DFT results

bismuth aluminum oxide (BiAlO3) (space group R-3, rhombohedral); LDA; atomic volume 13.4 A^3/atom
KLiCdO2 (space group P3m1); MACE-MPA-0 (machine-learned potential); atomic volume 15.2 A^3/atom
intermetallic ScPdPtZn (space group F-43m, cubic); HSE06; atomic volume 16.0 A^3/atom
C1 Hf3 N2 (space group I4/mmm, tetragonal); BEEF-vdW; atomic volume 12.0 A^3/atom
ordered PbSe0.75Te0.25 (space group R-3m, rhombohedral); HISS; atomic volume 30.3 A^3/atom
lithium tantalum oxide (Li7TaO6) (space group R3, rhombohedral); r2SCAN+rVV10+SOC; atomic volume 9.1 A^3/atom
C2 Ge2 Pb5 Sn1 (space group R3m, rhombohedral); r2SCAN+SOC; atomic volume 25.6 A^3/atom
lithium oxide (LiO) (space group P-62m, hexagonal); r2SCAN; atomic volume 8.0 A^3/atom [experiment: LiO (P63/mmc): volume 8.37 Å³/atom (diffraction)]
strontium mercury fluoride (Sr3HgF8) (space group Pm-3m, cubic); PBEsol; atomic volume 15.6 A^3/atom
TiMoGe (space group Pmmn); r2SCAN; atomic volume 15.9 A^3/atom
Al1 B2 N3 (space group I-4m2, tetragonal), (001) plane strained biaxially by -0.5%; r2SCAN; atomic volume 7.2 A^3/atom
magnesium cerium cobalt phosphide (MgCeCo2P2) (space group P-3m1, trigonal); r2SCAN; atomic volume 14.8 A^3/atom
ordered In0.4Ga0.2Al0.4P (space group I-4m2, tetragonal); r2SCAN; atomic volume 22.4 A^3/atom
rutile-type TaO2; PET-OMAD-S (machine-learned potential); atomic volume 11.6 A^3/atom [experiment: TaO2 (I41/a): volume 11.31 Å³/atom (diffraction)]
F1 N1 Sr2 (space group R-3m, rhombohedral); PET-OMAD-S (machine-learned potential); atomic volume 18.4 A^3/atom
As2 Ba1 O11 Ta2 (space group R-3m, rhombohedral); MACE-MPA-0 (machine-learned potential); atomic volume 16.3 A^3/atom